In the lab, AgNCO (P21/m) shows a = 5.474, b = 6.378, c = 3.417 Å (neutron powder diffraction, on the paper's own axes) and a density of 4 g/cm³ (293 K). With r2SCAN+D3(BJ), we obtain for AgNCO (space group P21/m) a lattice parameter a of 3.286 Å, a b-axis length of 6.137 Å, a c-axis lattice parameter of 5.596 Å, a theoretical density of 4.416 g/cm3, an avg. NN distance rNN of 1.425 Å and a lattice angle β of the conventional cell of 92.70 deg.

Calculations on Sc4Ir3 (space group R-3m) with r2SCAN yield a lattice parameter a of 4.518 Å, a c-axis lattice parameter of 22.08 Å, a theoretical density of 9.655 g/cm3, an avg. NN distance rNN of 2.747 Å, a d_min(Ir–first shell) of 2.738 Å and a d_max from Ir to its first coordination shell of 2.799 Å.

Calculations on the rubidium tantalum niobium oxide Rb2TaNbO6 (space group Imm2, No. 44) with HSE06 yield a lattice parameter a of 5.809 Å, a b-axis length of 7.967 Å, a c-axis lattice parameter of 5.842 Å, a theoretical density of 6.643 g/cm3, an avg. NN distance rNN of 2.079 Å and a d_min(O–first shell) of 1.856 Å.

With r2SCAN, we obtain for lithium niobate-type zinc metagermanate a lattice parameter a of 5.026 Å, a c-axis lattice parameter of 13.07 Å, a theoretical density of 6.483 g/cm3, an avg. NN distance rNN of 1.897 Å, a d_min(O–first shell) of 1.876 Å and a d_max from O to its first coordination shell of 1.978 Å.

Calculations on BaMoSbO6 (space group P312) with r2SCAN yield a lattice parameter a of 5.378 Å, a c-axis lattice parameter of 5.625 Å, a theoretical density of 5.316 g/cm3 and an avg. NN distance rNN of 2.054 Å.

Calculations on Sc2TeSe (space group R3m, No. 160) (R3m order with 40% unlike pairs) with r2SCAN yield a lattice parameter a of 3.903 Å, a c-axis lattice parameter of 20.70 Å, a theoretical density of 5.407 g/cm3 and an avg. NN distance rNN of 2.765 Å.

Calculations on the zirconium titanium platinum silicide Zr2TiPt4Si4 (space group Immm, No. 71) (-2.4% uniaxial strain along [010]) with r2SCAN yield a lattice parameter a of 4.062 Å, a b-axis length of 6.611 Å, a c-axis lattice parameter of 13.01 Å, a theoretical density of 10.68 g/cm3, an avg. NN distance rNN of 2.499 Å and a d_min(Si–first shell) of 2.358 Å.

Calculations on In2AlTeSe2 (space group Cm, No. 8) with HSE06+D3 yield a lattice parameter a of 20.96 Å, a b-axis length of 4.026 Å, a c-axis lattice parameter of 9.003 Å, a theoretical density of 4.917 g/cm3, an avg. NN distance rNN of 2.615 Å and a lattice angle β of the conventional cell of 105.4 deg.

With PBEsol, we obtain for the cesium chromium telluride CsCrTe2 (space group R3m, No. 160) (-0.5% biaxial strain in the (0001) plane) a lattice parameter a of 4.105 Å, a c-axis lattice parameter of 25.38 Å, a theoretical density of 5.919 g/cm3, an avg. NN distance rNN of 2.979 Å, a d_min(Te–first shell) of 2.743 Å and a d_max from Te to its first coordination shell of 2.751 Å.

With PBEsol, we obtain for Sn3Ge3Se5Te (space group P3m1) a lattice parameter a of 4.093 Å, a c-axis lattice parameter of 20.36 Å, a theoretical density of 6.166 g/cm3 and an avg. NN distance rNN of 2.824 Å.

With r2SCAN, we obtain for a two-dimensional structure of niobium disulfide (NbS2) a lattice parameter a of 3.392 Å, an avg. NN distance rNN of 2.478 Å, a thickness t measured between outermost atomic centres of 3.037 Å, a d_min(S–first shell) of 2.478 Å and a d_max from S to its first coordination shell of 2.478 Å.

Calculations on Pd8Ga6SnGe (space group R3) with r2SCAN yield a lattice parameter a of 7.011 Å, a c-axis lattice parameter of 17.29 Å, a theoretical density of 9.887 g/cm3, an avg. NN distance rNN of 2.567 Å, a d_min(Pd–first shell) of 2.540 Å and a d_max from Pd to its first coordination shell of 3.134 Å.

Calculations on Sc4AsSe3 (space group I4/mmm) with r2SCAN yield a lattice parameter a of 5.458 Å, a c-axis lattice parameter of 10.97 Å, a theoretical density of 4.995 g/cm3 and an avg. NN distance rNN of 2.691 Å.

In experiments on MoN (hexagonal) at ambient pressure, the density is 9.2 g/cm³ (298 K). In experiments on MoN (hexagonal, N superlattice, P63mc) at ambient pressure, a = 5.725, c = 5.608 Å. With r2SCAN, we obtain for delta3-molybdenum mononitride (at 15 GPa) a lattice parameter a of 5.657 Å, a c-axis lattice parameter of 5.598 Å, a theoretical density of 9.416 g/cm3, an avg. NN distance rNN of 2.125 Å, a d_min(Mo–first shell) of 2.111 Å and a d_max from Mo to its first coordination shell of 2.191 Å.

Calculations on the magnesium mercury sulfide MgHg4S5 (space group P3m1, No. 156) (P3m1 order with 20% unlike pairs) with HSE06 yield a lattice parameter a of 4.164 Å, a c-axis lattice parameter of 33.83 Å, a theoretical density of 6.454 g/cm3 and an avg. NN distance rNN of 2.532 Å.

With r2SCAN, we obtain for intermetallic LaCdIn2Al4 (space group P4/mmm, No. 123) (+3% uniaxial strain along [110]) a lattice parameter a of 4.831 Å, a c-axis lattice parameter of 8.033 Å, a theoretical density of 5.222 g/cm3, an avg. NN distance rNN of 2.833 Å, a d_min(La–first shell) of 3.593 Å and a d_max from La to its first coordination shell of 4.017 Å.

With PBEsol, we obtain for intermetallic CoPd5 (space group R32, No. 155) a lattice parameter a of 4.684 Å, a c-axis lattice parameter of 13.31 Å, a theoretical density of 11.64 g/cm3, an avg. NN distance rNN of 2.697 Å, a d_min(Co–first shell) of 2.704 Å and a d_max from Co to its first coordination shell of 2.709 Å.

Calculations on the lead tin zinc telluride PbSn2Zn2Te5 (space group I4mm, No. 107) with r2SCAN yield a lattice parameter a of 4.438 Å, a c-axis lattice parameter of 30.12 Å, a theoretical density of 6.792 g/cm3 and an avg. NN distance rNN of 2.883 Å.

Experiment gives unstrained CuCN (phase not stated) a density of 2920 kg/m³, or 2.92 g/cm³ (298 K). Calculations on copper(I) cyanide (CuCN) (space group P6mm, No. 183) (-1.2% biaxial strain in the (11-20) plane) with r2SCAN yield a lattice parameter a of 3.354 Å, a c-axis lattice parameter of 4.726 Å, a theoretical density of 3.201 g/cm3, an avg. NN distance rNN of 1.366 Å, a d_min(N–first shell) of 1.160 Å and a d_max from N to its first coordination shell of 1.160 Å.

With r2SCAN, we obtain for Sc3CoRh2Pt6 (space group C2/m) (-3.6% biaxial strain in the (001) plane) a lattice parameter a of 9.316 Å, a b-axis length of 5.376 Å, a c-axis lattice parameter of 6.986 Å, a theoretical density of 14.90 g/cm3, an avg. NN distance rNN of 2.685 Å and a d_min(Rh–first shell) of 2.682 Å.

Experimentally, PbO (P4/nmm) has a = 3.976, c = 5.023 Å (tetragonal) and a density of 9.34 g/cm³ (red, tetragonal (litharge), 303 K). With r2SCAN+rVV10, we obtain for α-lead(II) oxide a lattice parameter a of 3.991 Å, a c-axis lattice parameter of 4.989 Å, a theoretical density of 9.327 g/cm3, an avg. NN distance rNN of 2.322 Å and a shortest interatomic distance involving Pb of 2.322 Å.

With PBEsol, we obtain for the chromium cobalt germanide CrCo2Ge (space group P4/mmm, No. 123) (-1.6% biaxial strain in the (110) plane) a lattice parameter a of 3.938 Å, a c-axis lattice parameter of 2.923 Å, a theoretical density of 8.889 g/cm3, an avg. NN distance rNN of 2.452 Å, a d_min(Co–first shell) of 2.452 Å and a d_max from Co to its first coordination shell of 2.923 Å.

With r2SCAN, we obtain for the strontium silver zinc antimonide Sr2AgZn2Sb3 (space group P63/mmc, No. 194) (at 0.5 GPa) a lattice parameter a of 4.635 Å, a c-axis lattice parameter of 23.87 Å, a theoretical density of 5.827 g/cm3, an avg. NN distance rNN of 2.889 Å and an average Ag-site bond length (3 nearest neighbors) of 2.676 Å.

Calculations on C8H6Se2 (space group P21/c, No. 14) (at 2 GPa) with HSE06+D3 yield a lattice parameter a of 9.217 Å, a b-axis length of 5.507 Å, a c-axis lattice parameter of 7.534 Å, a theoretical density of 2.454 g/cm3, an avg. NN distance rNN of 1.212 Å and a d_min(Se–first shell) of 1.846 Å.

In experiments on YZn (Pm-3m), a = 3.558 Å (β' (ordered beta-brass type), single crystal, 4.2 K, X-ray diffraction). Calculations on CsCl-type YZn with PBEsol yield a lattice parameter a of 3.521 Å, a theoretical density of 5.867 g/cm3 and an avg. NN distance rNN of 3.050 Å.

Calculations on Ta3Nb2VAs3P3 (space group C2, No. 5) with r2SCAN yield a lattice parameter a of 4.763 Å, a b-axis length of 11.50 Å, a c-axis lattice parameter of 7.521 Å, a theoretical density of 9.319 g/cm3, an avg. NN distance rNN of 2.524 Å and a lattice angle β of the conventional cell of 108.4 deg.

As measured, C22H12S2 (P1) has a = 6.185, b = 7.534, c = 16.2 Å (single crystal, 93 K, single-crystal diffraction, on the paper's own axes). Calculations on C22H12S2 (space group P1, No. 1) with rVV10 yield a lattice parameter a of 6.017 Å, a b-axis length of 7.606 Å, a c-axis lattice parameter of 16.25 Å, a theoretical density of 1.532 g/cm3 and an avg. NN distance rNN of 1.212 Å.

Calculations on LaAgSeSO8 (space group P3m1) (+2.4% biaxial strain in the (0001) plane) with HSE06 yield a lattice parameter a of 5.504 Å, a c-axis lattice parameter of 7.491 Å, a theoretical density of 4.105 g/cm3, an avg. NN distance rNN of 1.714 Å, a d_min(S–first shell) of 1.468 Å and a d_max from S to its first coordination shell of 1.473 Å.

Calculations on Ag2GeTe3 (space group Cmc21, No. 36) with PBEsol yield a lattice parameter a of 13.18 Å, a b-axis length of 7.616 Å, a c-axis lattice parameter of 7.243 Å, a theoretical density of 6.133 g/cm3 and an avg. NN distance rNN of 2.642 Å.

Calculations on FeNiB2 (space group Imma) with PBEsol yield a lattice parameter a of 2.906 Å, a b-axis length of 2.942 Å, a c-axis lattice parameter of 14.51 Å, a theoretical density of 7.289 g/cm3 and an avg. NN distance rNN of 1.934 Å.

With r2SCAN, we obtain for intermetallic Ta5Mn (space group Cmmm, No. 65) (-4.5% biaxial strain in the (001) plane) a lattice parameter a of 4.412 Å, a b-axis length of 13.00 Å, a c-axis lattice parameter of 3.379 Å, a theoretical density of 16.45 g/cm3, an avg. NN distance rNN of 2.702 Å and a d_min(Ta–first shell) of 2.636 Å.

With HSE06+D3, we obtain for carbon tetrachloride (CCl4) (space group C2/c, No. 15) (at 8 GPa) a lattice parameter a of 9.634 Å, a b-axis length of 4.646 Å, a c-axis lattice parameter of 9.134 Å, a theoretical density of 2.831 g/cm3, an avg. NN distance rNN of 1.741 Å and an average distance from the Cl site to its first coordination shell of 1.741 Å.